| Crystal | Space group | Case | Theory | Computed minimum direct band gap [eV] | experiment |
|---|---|---|---|---|---|
| magnesium zinc oxide (MgZn₃O₄) | No. 121 | -3% biaxial strain in the (100) plane | HSE06@PBE | 2.988 | MgZn3O4 (alloy, P63mc): band gap 3.83 eV (film, optical absorption) |
| Al₂Ga₂P₃As | No. 6 | at 1 GPa | GGA-PBEsol | 1.314 | - |
| lead zirconium titanium oxide (Pb₃ZrTi₂O₉) | No. 25 | - | DFT-LDA | 2.193 | - |
| tetragonal PTO | No. 99 | on the lattice of BaTiO3 | HSE | 3.575 | - |